compound & space group & case & lab value & theory & remark & result \\
\hline
AlAgMg$_2$S$_4$ & No. 40 & - & - & PBEsol & - & m$_h$* (harmonic average over directions) 0.660 m_0; energy relative to the ordered I-42m structure 29.79 meV per atom \\
BiSc$_3$Te$_5$Se & No. 11 & - & - & GLLB-SC & - & m$_h$* (harmonic average over directions) 0.461 m_0 \\
Al$_2$Ga$_2$NP$_3$ & No. 8 & - & - & PBEsol & doubtful: the gap is so narrow that the bands may be inverted & m$_h$* (harmonic average over directions) 0.265 m_0 \\
InScS$_2$ & No. 194 & biaxially strained by +0.5% in the (10-10) plane & - & r2SCAN+rVV10+SOC & - & m$_h$* (harmonic average over directions) 0.291 m_0; strain energy per atom 0.406 meV per atom; average in-plane stress (σ$_{xx}$ + σ$_{yy}$)/2 (tensile > 0) 0.583 GPa \\
ZnCdMg$_2$Te$_4$ & No. 121 & biaxially strained by -1% in the (001) plane & - & PBEsol & - & m$_h$* (harmonic average over directions) 0.292 m_0; strain energy per atom 0.913 meV per atom; average in-plane stress (σ$_{xx}$ + σ$_{yy}$)/2 (tensile > 0) -0.429 GPa \\
CdHg2Zn2Te5 & R3m & - & - & r2SCAN & - & m$_h$* (harmonic average over directions) 0.109 m_0; VRH shear modulus G 16.75 GPa; E$_{Hill}$ 44.48 GPa; stiffness matrix element C11 65.05 GPa; stiffness matrix element C12 32.46 GPa \\
TiLiNaTeO$_6$ & No. 146 & - & - & BEEF-vdW & - & m$_h$* (harmonic average over directions) 4.074 m_0; median of the optical transition energies 6.905 eV \\
SrB$_2$PtO$_6$ & No. 148 & (0001) biaxial strain, ε$_∥$ = -3.6%, ε$_⊥$ = 0 & - & r2SCAN & - & m$_h$* (harmonic average over directions) 2.065 m_0; average in-plane stress (σ$_{xx}$ + σ$_{yy}$)/2 (tensile > 0) -14.88 GPa \\
tungsten disulfide (WS$_2$) & No. 187 & under 3 GPa & WS2 (single-layer 2H, P63/mmc): hole mass 0.45 m_e (monolayer, doped, 85 K, ARPES) & rev-vdW-DF2 & - & m$_h$* (harmonic average over directions) 0.826 m_0 \\
Cs2TaSBr5 & I4mm & - & - & r2SCAN & doubtful & m$_h$* (harmonic average over directions) 1.538 m_0 \\
AuS2Cl & C2221 & +1% uniaxial strain along [100] & - & PBEsol+D3 & - & m$_h$* (harmonic average over directions) 1.565 m_0 \\
GaAl$_6$ScAs$_8$ & No. 156 & - & - & r2SCAN & - & m$_h$* (harmonic average over directions) 0.323 m_0 \\